We ran r2SCAN on ordered CsK₀.₅Rb₀.₅Te [P-4m2] and found that its V/N is 55.0 Å3/atom.
We ran PBEsol on ordered AgI₀.₅Cl₀.₅ [P4/mmm] and found that its V/N is 23.8 Å3/atom.
When AlTe [R-3m] is calculated with LDA, the V/N is 29.6 Å3/atom.
When Ca₂MgF₆ [P-31m] is calculated with r2SCAN, the V/N is 13.4 Å3/atom.
We ran PET-OMAD-S (machine-learned potential) on orthorhombic copper germanide ((010)-plane biaxial strain: +3%) and found that its V/N is 12.6 Å3/atom.
When L10 FeNi is calculated with HSE03 (remark: doubtful: it relaxed to a cell whose proportions differ from the given one's by over 8%), the V/N is 11.9 Å3/atom. As measured, FeNi (P4/mmm) has a volume of 11.49 Å³/atom (diffraction).
When zirconium germanate [I-4m2] is calculated with PET-OMat-S+D3(BJ) (machine-learned potential), the V/N is 12.6 Å3/atom. When ZrGeO4 (I41/a) is measured, the volume is 10.41 Å³/atom (diffraction).
When SnAg₂MgS₄ [I-42m] is calculated with vdW-DF3-opt1, the V/N is 23.5 Å3/atom.
We ran PBEsol on MgBa₂S₂I₂ [I4/mmm] and found that its V/N is 30.7 Å3/atom.
When IrRuY [Imma] ((001)-plane biaxial strain: -3%) is calculated with HSE06, the V/N is 17.2 Å3/atom.
We ran PBEsol on Ti3Co2Ga [P4/mmm] and found that its V/N is 13.5 Å3/atom.
We ran r²SCAN+D3(BJ)-ATM on CaAl2Si2O8 [P-3] and found that its V/N is 12.7 Å3/atom. When CaAl2Si2O8 (P-1) is measured, the volume is 12.86 Å³/atom (diffraction).
When NiO2 [R-3m] is calculated with r²SCAN+rVV10, the V/N is 9.7 Å3/atom.
We ran HSE06 on Ga₂InN₂As [P3m1] ((10-10)-plane biaxial strain: +1.2%) and found that its V/N is 16.4 Å3/atom.
When Zn₅CuPt₂ [I4/mmm] is calculated with vdW-DF-cx, the V/N is 13.5 Å3/atom.
When Ru₂PtTi [P4/mmm] is calculated with PBEsol, the V/N is 14.0 Å3/atom.